When a two-dimensional crystal of PtSe4 [P21/c, monoclinic] (layer count 1) is calculated with LDA, the computed band gap is 0.0 eV.
When WTa5(110) [P4/mmm, tetragonal] (d_slab = 6.9 Å) is calculated with HSE06, the computed band gap is 0.0 eV.
We ran PBEsol on NiFeHf6(100) [I4/mmm, tetragonal] (d_slab = 6.7 Å) and found that its computed band gap is 0.0 eV.
We ran r²SCAN+rVV10 on Ga-III(110) (d_slab = 6.0 Å) and found that its computed band gap is 0.0 eV. In the lab, bulk Ga (Cmce) shows a band gap of 0 eV (a metal, no gap).
We ran HSE06 on GaAl3Rh8Fe2Ag2 [I4/mmm, tetragonal] and found that its computed band gap is 0.0 eV.
We ran HSEsol on the (010) surface of UCdO4 [Cmmm] (14.1 Å film) and found that its computed band gap is 3.8 eV.
When Cu5Ag(010) [Cmmm, orthorhombic] (d_slab = 5.5 Å) is calculated with BEEF-vdW, the computed band gap is 0.0 eV.
When Cd5S3Se2 [Imm2, orthorhombic] is calculated with HISS, the computed band gap is 2.1 eV.
When the (110) surface of Ca2AuGa [Fm-3m] (10.2 Å film) is calculated with HSE06, the computed band gap is 0.0 eV.
When YLaO4 [Cm, monoclinic] is calculated with HISS (remark: doubtful: the k-points may have missed a band edge, or a crossing of bands), the computed band gap is 6.5 eV.
When the (100) surface of Mg2Zn3Te5 [I-4m2] (8.8 Å film) is calculated with HSE12, the computed band gap is 3.1 eV.
When HfPdNiAl [P-3m1] is calculated with HISS, the computed band gap is 0.0 eV.
We ran r2SCAN on the (110) surface of MnFe2Ni2 [P4/mmm] (6.9 Å film) and found that its computed band gap is 0.0 eV.
When Ga3InN2Sb2(010) [Cm, monoclinic] (d_slab = 7.6 Å) is calculated with HSE06, the computed band gap is 1.4 eV.
When Ni4Sc5Mg [P4/mmm, tetragonal] is calculated with HSE06, the computed band gap is 0.0 eV.
We ran TM on RuI3 [R-3] and found that its computed band gap is 0.0 eV.
When TaSr2O4(100) [I4/mmm, tetragonal] (d_slab = 4.0 Å) is calculated with HSE06, the computed band gap is 0.0 eV.
We ran PBEsol on CuAuPt2(11-20) [R-3m, rhombohedral] (d_slab = 12.4 Å) and found that its computed band gap is 0.0 eV.
When Cd2ZnPbSSe3 [Pm, monoclinic] is calculated with HSE06, the computed band gap is 2.0 eV.
When BaZnAlSi2 [I-4m2] is calculated with MS0, the computed band gap is 0.0 eV.
We ran SCAN+rVV10 on Ti2CO(110) [I41/amd, tetragonal] (d_slab = 7.5 Å) and found that its computed band gap is 0.0 eV.
When In2B2As3Sb [Cm] is calculated with HSE06, the computed band gap is 0.0 eV.
We ran HSE06 on a sheet of MoTe2 [P-6m2] (3 layers) and found that its computed band gap is 1.4 eV. In experiments on MoTe2 (1H hexagonal monolayer, P63/mmc), the band gap is 1.9 eV (monolayer, film, 9 K, scanning tunneling spectroscopy).
When a slab cut parallel to the (11-20) plane of CrLiSe2 (slab thickness ca. 7 Å, Miller indices {110} in the underlying cubic lattice, Cu substitution at the outermost Li positions) is calculated with HSE06 (remark: doubtful), the computed band gap is 0.9 eV.
When MgBa2P2 [Cmc21, orthorhombic] is calculated with HISS, the computed band gap is 1.8 eV.
We ran HSE06 on LaZnSi [F222] and found that its computed band gap is 0.0 eV.
We ran HSE06 on Al2Au3(10-11) [R-3m, rhombohedral] (d_slab = 10.5 Å) and found that its computed band gap is 0.0 eV.
We ran HSE06 on RbCsBr2F2 [Cmcm, orthorhombic] and found that its computed band gap is 3.8 eV.
When SnAg2RaSe4(100) [I222, orthorhombic] (d_slab = 10.5 Å) is calculated with HISS (remark: doubtful: the cells may differ in a second way, such as a distortion that only some of them made, so their differences needn't come from the stated change), the computed band gap is 1.9 eV.
When TaYGe(100) [P4/nmm, tetragonal] (d_slab = 8.0 Å) is calculated with HSEsol+SOC, the computed band gap is 0.0 eV.
We ran HSE06 on Sc6Mg2O(111) [Fm-3m, cubic] (d_slab = 15.6 Å) and found that its computed band gap is 0.0 eV.
We ran HSE06 on Hf2GeN(11-20) [P63/mmc, hexagonal] (d_slab = 6.4 Å) and found that its computed band gap is 0.0 eV.